PBE predicts that 3C-SiC (-3% biaxial strain in the (001) plane) has a volume per atom of 10.1 Å3/atom. Experimentally, unstrained SiC (F-43m) has a volume of 10.35 Å³/atom (diffraction).